tetragonal MoWO6 (space group P4/mmm), P4/mmm order with 33% unlike pairs by PET-MAD-S 1.6 (machine-learned potential) => volume per atom 13.6 Å³/atom
rock-salt CaO (space group Fm-3m), +2% biaxial strain in the (001) plane by rigid-ion Morse (force field) => volume per atom 14.1 Å³/atom [experimental value: unstrained CaO (Fm-3m): volume = 13.97 Å³/atom (293 K, diffraction)]
rhombohedral In6GaP7 (space group R3m) by GFN1-xTB (tight binding) => volume per atom 25.9 Å³/atom
orthorhombic WVO5 (space group Amm2) by DFT-LDA => volume per atom 12.1 Å³/atom
Cs2KCrF7 (space group P4/mbm) by PBE+U => volume per atom 20.4 Å³/atom
hexagonal CSi5 (space group P-6m2), -0.5% biaxial strain in the (0001) plane by SevenNet-0 (machine-learned potential) => volume per atom 16.2 Å³/atom
orthorhombic OsPSb (space group Pmn2_1) by GGA-PBE => volume per atom 18.3 Å³/atom
Cs2CdPbBr6 (space group P4/mmm) by PET-MAD-S 1.6 (machine-learned potential) => volume per atom 38.1 Å³/atom
monoclinic Ta2TiGe2Si4 (space group C2) by MACE-MPA-0 (machine-learned potential) => volume per atom 14.8 Å³/atom
trigonal Al2NP (space group P3m1), -2% biaxial strain in the (11-20) plane by PET-OMAD-S (machine-learned potential) => volume per atom 14.6 Å³/atom
MgZn4O5 (space group Cm) by MACE-MPA-0 (machine-learned potential) => volume per atom 12.4 Å³/atom
Pt3S2Se4 (space group P3m1), +1% biaxial strain in the (0001) plane by r2SCAN+D3(BJ)-ATM (remark: doubtful: it relaxed to a cell whose proportions differ from the given one's by over 8%) => volume per atom 20.6 Å³/atom